Computed values

| Formula | Space group | Case | Theory | Remark | Result | experimental value |
|---|---|---|---|---|---|---|
| AuPb2Sn2 | Aea2 | (100) surface plane, 13.9-Å-thick slab | PBEsol | - | surface energy 0.66 J/m² | - |
| YScInN3 | P3m1 | neutral missing Y atom (v_Y), 24-atom supercell | MS2 | - | computed largest energy gap near the Fermi level 1.050 eV; computed energy gap between occupied and unoccupied states 0.000 eV | - |
| CdV2O6 | C2/m | (010) surface plane, 3.6-Å-thick slab | r2SCAN | - | mean distance to the closest neighbouring atom 1.744 angstrom; slab thickness between the outermost nuclei 2.366 angstrom; shortest interatomic distance 1.661 angstrom | - |
| GeSi2N4 | P21/m | - | PBE | - | computed Eg^dir 3.875 eV | - |
| RuCo | P2/m | (001) surface, 19.1 Å film | PBE | - | E_vac − EF 4.97 eV | - |
| WMoTe4 | Cm | atomically thin sheet, 2 monolayers | vdW-DF-cx | doubtful | harmonic average of the effective mass of holes over crystal directions 0.553 m₀ | - |
| TaNbC2 | P-6m2 | W-on-Ta substitution (W_Ta), 1/8 substitution | PBE | - | density of states within about 0.4 eV of the Fermi energy 0.395 states/eV per atom | - |
| TaTi3Si4 | Pmmm | W-on-Ta substitution (W_Ta), 1/4 substitution | PBE | - | lattice constant a 3.575 angstrom; b-axis lattice constant 4.424 angstrom; unit-cell edge length c 7.546 angstrom; mean dopant-site bond length (CN = 12) 2.769 angstrom; volumetric strain based on volume per atom -0.428 % | - |
| InGa3Al2P2As4 | P1 | neutral P-on-As antisite (site 4 of 8), 24-atom cell | HSE03 | - | computed largest energy gap near the Fermi level 1.754 eV; computed energy gap between occupied and unoccupied states 1.754 eV | - |
| TiSnF8 | Cmmm | atomically thin sheet, thickness 1 layer | PBE+D3(BJ) | - | electron affinity χ 6.81 eV | - |
| Hf3W3C5 | Cm | - | revPBE | - | density of states within about 0.4 eV of the Fermi energy 0.355 states/eV per atom | - |
| Sn2Si3C4Ge | Cm | neutral Ge-on-Si antisite (site 2 of 3), 30-atom cell | PBEsol | - | density of states within about 0.4 eV of the Fermi energy 0.162 states/eV per atom | - |
| FeCoNi | P3m1 | - | PBEsol | - | net magnetization 1.59 Bohr magnetons per atom | Fe0.333Co0.333Ni0.333 (alloy, Fm-3m): saturation moment per atom 1.702 μB (5 K, SQUID magnetometry) |
| anatase HfO2 | - | (100) surface plane, 6.0-Å-thick slab | PBE | - | computed energy band gap 3.99 eV | bulk HfO2 (monoclinic, P21/c): band gap 6.0 eV (approximate) |
| 3R-CaSi2 | - | neutral missing Ca atom (v_Ca), supercell of 48 atoms, under silicon-rich conditions | PBE+D3(BJ) | doubtful: it includes the strain energy of another functional's geometry | E_f 1.59 eV | - |
| wurtzite AlP | P63mc | (10-10) surface, 13.5 Å film | LAK | doubtful: it includes the strain energy of another functional's geometry | surface energy 0.97 J/m² | - |